Computed values

formula	space group	system	theory	remark	result	expt.
MoReSe₄	#11	-	r2SCAN+D3(BJ)	-	cell volume per atom 20.8 Å³/atom	-
La2Se2HF	P-6m2	-	DFT-LDA	-	Debye characteristic temperature from elastic data 350.8 K	-
MgZn3S4	P3m1	-	r2SCAN+D4	-	effective mass of electrons 0.21 m_e	-
Ru	Fm-3m	-	MS2	-	cell volume per atom 13.4 Å³/atom	Ru (P63/mmc): volume = 13.55 Å³/atom (diffraction)
Au₃Ga	#71	-	WC	-	density of states within about 0.2 eV of the Fermi energy 0.222 states/eV per atom; mean Fermi speed 8.725 10⁵ m/s	-
HfNb₂P	#63	P = 15 GPa	GGA-PBEsol	-	cell volume per atom 15.8 Å³/atom	-
AlInTa₂O₈	#8	-	GGA-PBEsol	doubtful	effective mass of electrons 1.70 m_e	-
RbV₄O₉	#40	-	PBE+U	-	maximum local spin moment 1.820 μ_B	-
UPSe	#129	uniaxial [001] strain of +2.4%	GGA-PBEsol	-	density of states within about 0.2 eV of the Fermi energy 1.921 states/eV per atom; spin polarization ratio near the Fermi energy 80.90 %; maximum local spin moment 1.848 μ_B; E_strain 2.647 meV per atom; σ_uniaxial (tensile > 0) 1.772 GPa	unstrained UPSe (ZrSiS type, P4/nmm): ordered moment = 1.4 μB (for U)
UGa3	Pm-3m	-	r2SCAN+SOC	-	total magnetic moment per atom 0.00 μB per atom	-
Ru₆Al₅Pb	#65	-	GGA-PBEsol	-	cell volume per atom 14.0 Å³/atom	-
Mn2PtNi9	P4/mmm	-	MACE-MPA-0 (machine-learned potential)	-	cell volume per atom 11.7 Å³/atom	-
Hf₃Co₈Cu	#160	-	GGA-PBEsol	-	cell volume per atom 12.5 Å³/atom	-
Pb₂In₂S₃Po₂	#164	-	HISS	-	computed VBM–CBM gap 0.41 eV	-
Ag₅CoSn₂	#160	-	HSE	doubtful	heat of formation 0.01 eV atom⁻¹	-
MgZn₅S₃Te₃	#156	-	GGA-PBEsol	-	cell parameter a 4.086 Å; unit cell dimension c 19.94 Å; density 4.780 g cm⁻³; mean nearest-neighbour (NN) spacing 2.454 Å; shortest Zn–X distance (X in the first shell) 2.311 Å; longest center-to-vertex distance in the Zn coordination polyhedron 2.635 Å	-
Nb₃S₂	#139	-	rVV10	without LO-TO splitting	highest-frequency Γ mode without LO–TO splitting 312 1/cm	-
Ca₅Li₂	#15	-	GGA-PBEsol	-	mean distance between the lithium site and the 8 closest atoms 3.514 Å	-
indium(III) chloride (InCl₃)	-	two-dimensional crystal, keeping the InBr₃ lattice	HLE17	-	effective mass of electrons 1.04 m_e	-
Rb₂NaTa₃O₉	#164	-	vdW-DF-C09	doubtful: it includes the strain energy of another functional's geometry	heat of formation -2.99 eV atom⁻¹	-
Cu₄AlGa₃O₈	#1	-	GGA-PBEsol	doubtful: the gap is so narrow that the bands may be inverted	effective mass of electrons 0.77 m_e	-
Be₂Ge₂P₃As	#5	-	PET-MAD-S 1.6 (machine-learned potential)	without LO-TO splitting	highest-frequency Γ mode without LO–TO splitting 585 1/cm	-
BaYb₂NiO₅	#71	uniaxial [001] strain of +1.5%	GGA-PBEsol	4f moments left out	total magnetic moment per atom 0.12 μB per atom	-
HfNi4S4	I-42m	-	BLYP	doubtful: it includes the strain energy of another functional's geometry	heat of formation -0.51 eV atom⁻¹	-